Simulation summary

When DyFe2Ge2 (I4/mmm) is measured, the volume is 16.36 Å³/atom (diffraction). At the DFT (r2SCAN) level, dysprosium iron germanide (DyFe2Ge2) (space group I4/mmm) shows a volume per atom of 16.6 A^3/atom. According to DFT (r2SCAN), the Ni-Pt-Zn compound Ni2Pt3Zn4 (space group C2/m) has a volume per atom of 13.4 A^3/atom.